Crystal & Symmetry & System & Method & Remark & Result & experiment \\
\hline
Bi2O3 & R-3c & - & vdW-DF-cx & - & calculated minimum direct band gap 2.498 eV & Bi2O3 (β, tetragonal, P-421c): band gap = 2.58 eV \\
rhombohedral InBN2 & R3m & external pressure of 10 GPa & r²SCAN & - & calculated minimum direct band gap 1.153 eV & - \\
tetragonal BiLiGe2P4 & I-4 & - & PET-OMat-S (machine-learned potential) & - & c11 81.02 GPa; c12 50.59 GPa; c13 32.30 GPa; c33 50.66 GPa; c44 -9.04 GPa & - \\
orthorhombic TaScAl2O7 & Cmmm & - & MACE-MPA-0 (machine-learned potential) & - & mean atomic volume 11.0 Å³/atom & - \\
cubic WCaO3 & Pm-3m & external pressure of 4 GPa & r²SCAN & - & mean atomic volume 12.1 Å³/atom & - \\
α-NaOH & - & under biaxial strain of +1.5% in the (001) plane & PBEsol+D3(BJ) & - & calculated minimum direct band gap 2.901 eV & - \\
ordered Cd0.5Zn0.5Br2 & - & atomically thin sheet & GGA-PBE & - & conduction band minimum below the vacuum level 3.86 eV & - \\
rhombohedral FeRuBi2O6 & R3 & under biaxial strain of +1.2% in the (0001) plane & GGA-PBE & not the ground state & relative change in the (0001) interplanar spacing -1.774 % & - \\
tetragonal AgCuCl2 & P-4m2 & external pressure of 3 GPa & GGA-PBEsol & without LO-TO splitting & highest Γ-point phonon frequency 267 cm⁻¹ & - \\
rhombohedral ScFeLa2O6 & R-3 & +3% uniaxial deformation along [0001] & rSCAN & - & calculated band gap Eg 1.37 eV & - \\
tetragonal SnHfO4 & P4/mmm & external pressure of 4 GPa & r²SCAN & - & lattice parameter a 3.559 angstrom; lattice constant c 5.034 angstrom; volumetric mass density 9.408 g cm⁻³; ⟨dNN⟩ 2.178 angstrom; shortest Hf nearest-neighbour distance 2.177 angstrom; longest Hf–X distance (X = first-shell neighbor) 2.177 angstrom & - \\
tetragonal CdBa4O5 & I4/mmm & - & SevenNet-0 (machine-learned potential) & - & minimum optical phonon frequency ω_min at the Γ point (imaginary modes negative) -162.1 cm⁻¹ & - \\
rhombohedral GeSnBr2I2 & R3m & uniaxial strain ∥ [1-100]: +2.4%, transverse dimensions constant & rev-vdW-DF2 & - & conduction-band effective mass 0.37 m_e & - \\
monoclinic Zr2N2O & P21/m & under biaxial strain of -1.5% in the (001) plane & PET-MAD-S 1.6 (machine-learned potential) & - & mean atomic volume 12.6 Å³/atom & - \\
TaSi2C3 & P3m1 & - & GGA-PBEsol & - & mean atomic volume 11.5 Å³/atom & - \\
ordered W0.5Mo0.5Se2 & - & atomically thin sheet, isotropic in-plane strain of +0.5% & GGA-PBEsol & - & ⟨dNN⟩ 2.521 angstrom; vertical distance between the top and bottom atoms 3.326 angstrom; shortest W nearest-neighbour distance 2.520 angstrom; longest W–X distance (X = first-shell neighbor) 2.525 angstrom & - \\
monoclinic TaAsO & P21/c & - & AM05 & - & electronic DOS in a window of about ±0.4 eV centered on the Fermi energy 0.406 states/eV per atom & - \\
monoclinic Al3InZn2O8 & Cm & - & SevenNet-l3i5 (machine-learned potential) & - & mean atomic volume 10.8 Å³/atom & - \\
trigonal ordered Si0.5Ge0.25Sn0.25 & P3m1 & - & GGA-PBE & without LO-TO splitting & highest Γ-point phonon frequency 418 cm⁻¹ & - \\
rhombohedral ordered Hf0.4Ti0.6N & R-3m & under biaxial strain of +1% in the (0001) plane & GGA-PBE & - & lattice parameter a 3.130 angstrom; lattice constant c 37.44 angstrom; volumetric mass density 8.947 g cm⁻³; ⟨dNN⟩ 2.187 angstrom; shortest Ti nearest-neighbour distance 2.157 angstrom; longest Ti–X distance (X = first-shell neighbor) 2.187 angstrom & - \\
tetragonal Ti2PbSrO6 & P4/mmm & under biaxial strain of +0.75% in the (001) plane & revTPSS & doubtful & direction-averaged hole mass mh (harmonic mean) 1.616 m_e & - \\
trigonal SnTaS4 & P-3m1 & - & r2SCAN+D3(BJ) & - & volumetric mass density 5.639 g cm⁻³; ⟨dNN⟩ 2.530 angstrom; lattice parameter a 3.442 angstrom; lattice constant c 24.56 angstrom; avg. NN distance at the Sn site (6 neighbors) 2.561 angstrom & - \\
tetragonal Pb2NaRbI6 & P4/mmm & - & LDA & - & conduction-band effective mass 0.13 m_e & - \\
cubic RuBaO3 & - & - & GGA-PBEsol & doubtful & mean atomic volume 12.5 Å³/atom & RuBaO3 (R-3m): volume = 13.78 Å³/atom (diffraction) \\
Y2NiBiO7 & Imma & - & r²SCAN & - & maximum spin magnetic moment on a single atom 1.070 μ_B & - \\
monoclinic ordered In2S2.5Se0.5 & C2 & +0.5% uniaxial deformation along [100] & LDA & - & longest In–X distance (X = first-shell neighbor) 2.738 angstrom; ⟨ε⊥⟩ -0.184 % & - \\
Mo3SSe3Te2 & - & atomically thin sheet, isotropic in-plane strain of +1% & HSE06@PBE & - & calculated minimum direct band gap 1.854 eV & - \\
Sb2AlP2As & P3m1 & - & MACE-MPA-0+D3(BJ) (machine-learned potential) & doubtful: it relaxed to a cell whose proportions differ from the given one's by over 8%; without LO-TO splitting & highest Γ-point phonon frequency 422 cm⁻¹ & - \\
HgPSe2S & - & atomically thin sheet & HSE06@PBE & - & IP 6.30 eV & - \\
hexagonal Y4As2Te3 & P-6m2 & - & MACE-MPA-0+D3(BJ) (machine-learned potential) & without LO-TO splitting & highest Γ-point phonon frequency 212 cm⁻¹ & - \\
rhombohedral Sc2O3 & R-3c & external pressure of 4 GPa & r²SCAN & - & lattice parameter a 5.320 angstrom; lattice constant c 14.13 angstrom; volumetric mass density 3.969 g cm⁻³; ⟨dNN⟩ 2.058 angstrom; min. NN distance for Sc 2.058 angstrom & Sc2O3 (Ia-3) at ambient pressure: density = 3.864 g/cm³ (powder, given as specific gravity) \\
rhombohedral SnAlW2Ti4 & R-3m & - & SevenNet-l3i5 (machine-learned potential) & - & Hill shear modulus 11.81 GPa; Young's modulus (Voigt–Reuss–Hill average) 34.54 GPa; c11 193.3 GPa; c12 136.4 GPa; c13 131.7 GPa; c33 180.2 GPa & - \\